First-principles data

TaSnPtS6 (P3m1), -3% uniaxial strain along [1-100], other dimensions held by PBEsol+SOC -> N(E) within ~0.2 eV of EF 0.218 states/eV per atom
Cd₂OFCl (Cmme) by PBE -> average volume per atom 23.7 Å³/atom
KMnH₃ (Pm-3m), opposite spins on successive (001) layers by PBEsol -> ρ 2.804 g/cc, avg. NN distance rNN 2.075 angstrom
Sr₂NbTiO₆ (P4/mmm), uniaxial [001] strain of -2% by PBE -> length of lattice vector a 4.020 angstrom, cell parameter along the c axis 7.850 angstrom, ρ 5.392 g/cc, avg. NN distance rNN 2.130 angstrom, shortest Ti–neighbor distance in the first coordination shell 1.946 angstrom, longest Ti bond length in the first coordination shell 2.010 angstrom
Li3In (Fm-3m), +1.5% uniaxial strain along [110] by PBE -> ρ 3.046 g/cc, avg. NN distance rNN 2.875 angstrom, shortest In–neighbor distance in the first coordination shell 2.878 angstrom, longest In bond length in the first coordination shell 2.893 angstrom, average strain perpendicular to the loading direction -0.355 %
ordered Mo₀.₅W₀.₅O₃ (P4mm), (001) biaxial strain, ε = +0.75% by LAK -> theoretical minimum direct band gap 0.579 eV
Al₃PAs₂ (P3m1) by GFN1-xTB (tight binding) -> VRH shear modulus G 31.05 GPa, E_Hill 80.88 GPa, C11 117.8 GPa, C12 47.85 GPa, C13 39.33 GPa, C33 125.9 GPa
AuCuSn₂ (Pmma) by PBEsol -> length of lattice vector a 5.327 angstrom, b lattice parameter 4.216 angstrom, cell parameter along the c axis 7.311 angstrom, ρ 10.07 g/cc, avg. NN distance rNN 2.674 angstrom, shortest Au–neighbor distance in the first coordination shell 2.664 angstrom
LiRh3Fe2O8 (R3m) by PBE+U -> average volume per atom 11.1 Å³/atom
cristobalite-type BAsO₄ (I-4), (110) biaxial strain, ε = +3% by PBEsol -> theoretical minimum direct band gap 4.638 eV
α-quartz SiO₂ by LDA -> formation energy from the elements -3.12 eV/atom [measured: formation enthalpy -910.9 kJ/mol (298 K, Kubaschewski thermochemical tables)]
WSnS₂Te₂ (Imm2), ε_biax = +1% in the (100) plane, all other strains zero by PBEsol -> theoretical bandgap 0.00 eV
InGaNSb (R3m), (10-10) biaxial strain, ε = +2.4% by PBE+D3(BJ) -> N(E) within ~0.2 eV of EF 0.259 states/eV per atom
HfZrNbSe₆ (P3m1) by revPBE -> N(E) within ~0.2 eV of EF 0.329 states/eV per atom
AlBP₂ (P3m1) by PET-MAD-S 1.6 (machine-learned potential) -> formation energy from the elements -0.28 eV/atom
rock-salt AlAs (Fm-3m), -3% biaxial strain in the (001) plane by PBE -> N(E) within ~0.2 eV of EF 0.355 states/eV per atom, average vF 7.422 10⁵ m/s, direction-averaged in-plane stress σip (positive for tension) -6.531 GPa
2H-CuAlO₂ (P6₃/mmc) by PBEsol -> length of lattice vector a 2.851 angstrom, cell parameter along the c axis 11.29 angstrom, ρ 5.124 g/cc, avg. NN distance rNN 1.869 angstrom, shortest O–neighbor distance in the first coordination shell 1.856 angstrom, longest O bond length in the first coordination shell 1.908 angstrom [measured: a = 2.863, c = 11.314 Å; CuAlO2 (rhombohedral, R-3m): density 5.104 g/cm³ (X-ray)]
GeZrO₃ (I4/m), at 0.5 GPa by PBE -> effective mass of electrons 0.48 m_0
LaLuAl₂O₆ (P4/mmm) by RPBE (remark: doubtful: it includes the strain energy of another functional's geometry) -> formation energy from the elements -2.91 eV/atom
Zn₂HfSnO₆ (R3), (11-20) biaxial strain, ε = -1.2% by SevenNet-0 (machine-learned potential) -> average volume per atom 11.6 Å³/atom
TiSi₃C₄ (P3m1), (0001) biaxial strain, ε = +0.8% by PET-MAD-S 1.6+D3(BJ) (machine-learned potential) -> strain energy per atom 2.197 meV atom⁻¹, direction-averaged in-plane stress σip (positive for tension) 3.986 GPa
AsF₅ (I4/m) by PBE+D3 (remark: doubtful: it relaxed to a cell whose proportions differ from the given one's by over 8%) -> average volume per atom 12.3 Å³/atom [measured: AsF5 (P63/mmc): volume 15.42 Å³/atom (diffraction)]
PtNi₃Ge₂Si₂ (Pm), uniaxial [010] strain of +1% by PBEsol -> N(E) within ~0.4 eV of EF 0.300 states/eV per atom, strain energy per atom 0.559 meV atom⁻¹, uniaxial stress (tension positive) 1.064 GPa
Zn₂AsH (P4/mmm) by PBEsol -> ρ 6.172 g/cc, avg. NN distance rNN 2.139 angstrom, length of lattice vector a 3.928 angstrom, cell parameter along the c axis 3.604 angstrom, average of the 2 shortest interatomic distances from the Zn site 1.964 angstrom
ThPt2Si2 (P4/nmm), -1% biaxial strain in the (001) plane by r2SCAN -> minimum optical phonon frequency ω_min at the Γ point (imaginary modes negative) 70.76 1/cm
ScOBiS₂ (P4/nmm) by HSE06 (remark: doubtful: the k-points may have missed a band edge, or a crossing of bands) -> theoretical bandgap 1.15 eV
Fe₇Pd (Cmmm), uniaxial [100] strain of +2% by PBE -> theoretical bandgap 0.00 eV
ordered ZnS₀.₅Se₀.₅ (P-4m2) by rev-vdW-DF2 (remark: without LO-TO splitting) -> ω_max(Γ) 280 1/cm
CaCdZnS₃ (P3m1), (0001) biaxial strain, ε = -1% by PBE -> average volume per atom 25.3 Å³/atom
CoCu (P4/mmm) by PBEsol -> net spin moment 0.83 μB/atom
cubic TaN by PBE -> average volume per atom 10.8 Å³/atom [measured: TaN (P6/mmm): volume 11.31 Å³/atom (diffraction)]
CoCuSn₂ (P-6m2), uniaxial [11-20] strain of -3% by PET-MAD-S 1.6 (machine-learned potential) -> strain energy per atom 2.555 meV atom⁻¹, uniaxial stress (tension positive) -1.640 GPa